Simulation summary

Q: What does DFT (r2SCAN) give for Y2Co2SnC (Immm)?
A: The volume per atom is 18 Å^3/atom.

Task: estimate the DFT (r2SCAN) result for Mn4Co2Ga2B (I4/mmm).
Answer: volume per atom 12 Å^3/atom

Q: What does DFT-PBEsol give for LaRh3ZnSi (P-6m2)?
A: The volume per atom is 17 Å^3/atom.

Task: estimate the DFT (r2SCAN) result for LiCa2AuN2 (P42/mnm).
Answer: volume per atom 16 Å^3/atom

Q: What does DFT-PBE give for Ba2NiIrO6 (Fm-3m)?
A: The volume per atom is 13 Å^3/atom.

Q: What does r²SCAN+U give for LiNi3O4 (Immm)?
A: The volume per atom is 9 Å^3/atom.

Q: What does DFT-PBE give for NaB2F7 (C2)?
A: The volume per atom is 18 Å^3/atom.

Task: estimate the DFT (r2SCAN) result for Ba3AlSiH5 (R3m).
Answer: volume per atom 21 Å^3/atom

Task: estimate the r²SCAN+D4 result for α-mercury diiodide.
Answer: volume per atom 41 Å^3/atom
Measurements on it find a volume of 39.46 Å³/atom (diffraction).

Task: estimate the r²SCAN+U result for Li2MnSn3O8 (P21/c).
Answer: volume per atom 12 Å^3/atom

Q: What does r²SCAN+rVV10 give for strontium dihydroxide (P-3m1)?
A: The volume per atom is 12 Å^3/atom.

Task: estimate the DFT (r2SCAN) result for rubidium calcium trichloride (Cmcm).
Answer: volume per atom 29 Å^3/atom

Q: What does r²SCAN+rVV10 give for strontium hydroxide fluoride (P-421m)?
A: The volume per atom is 13 Å^3/atom.

Task: estimate the DFT (r2SCAN) result for Pt3As2P4 (Pbca).
Answer: volume per atom 16 Å^3/atom

Q: What does DFT-PBE give for NaV2H7 (Cmcm)?
A: The volume per atom is 7 Å^3/atom.

Q: What does r²SCAN0 give for silicon(IV) oxide (Fdd2)?
A: The volume per atom is 13 Å^3/atom.
When SiO2 (P3221) is measured, the volume is 12.58 Å³/atom (298 K, diffraction).

Task: estimate the hybrid DFT (HSE06) result for Sc2(BO3)F3 (P321).
Answer: volume per atom 11 Å^3/atom

Task: estimate the DFT (r2SCAN) result for Na3CoFeO5 (C2).
Answer: volume per atom 14 Å^3/atom

Task: estimate the DFT (r2SCAN) result for YNiSb (R-3m) (no spin).
Answer: volume per atom 22 Å^3/atom
In experiments on YNiSb (F-43m), the volume is 20.96 Å³/atom (diffraction).

Q: What does r²SCAN+U+rVV10 give for RbWCl4 (P4/mmm)?
A: The volume per atom is 32 Å^3/atom.

Q: What does DFT-PBE give for metaboric acid (P212121)?
A: The volume per atom is 7 Å^3/atom.
Experimentally, HBO2 (P21/c) has a volume of 8.79 Å³/atom (183 K, diffraction).

Task: estimate the DFT (r2SCAN) result for cobalt(II) metavanadate (P21/c).
Answer: volume per atom 10 Å^3/atom
In experiments on CoV2O6 (C2), the volume is 11.12 Å³/atom (diffraction).

Q: What does DFT (r2SCAN) give for LiPdVO4 (Imma)?
A: The volume per atom is 13 Å^3/atom.

Task: estimate the DFT (r2SCAN) result for BaMo2O5(SeO3)2 (Cmc21).
Answer: volume per atom 16 Å^3/atom

Q: What does r²SCAN+D3 give for delta-GaSe (P63mc)?
A: The volume per atom is 25 Å^3/atom.
Experimentally, GaSe (P63mc) has a volume of 24.41 Å³/atom (diffraction).

Q: What does DFT (r2SCAN) give for Sr2PbTeO6 (C2/m)?
A: The volume per atom is 15 Å^3/atom.

Task: estimate the DFT (r2SCAN) result for huntite-type yttrium gallium borate.
Answer: volume per atom 10 Å^3/atom

Task: estimate the DFT (r2SCAN) result for Li3Pd (Fm-3m).
Answer: volume per atom 14 Å^3/atom
In experiments on Li3Pd (Fm-3m), the volume is 14.80 Å³/atom (diffraction).

Task: estimate the r²SCAN+rVV10 result for K2Zn3InAs4 (Cm).
Answer: volume per atom 24 Å^3/atom

Task: estimate the DFT (r2SCAN) result for MgRuSi (P-62m).
Answer: volume per atom 14 Å^3/atom

Q: What does r²SCAN+rVV10 give for PbCl2·2H2O (P21)?
A: The volume per atom is 14 Å^3/atom.

Task: estimate the r²SCAN+rVV10 result for Cs2PtI2Cl4 (I4/mmm).
Answer: volume per atom 32 Å^3/atom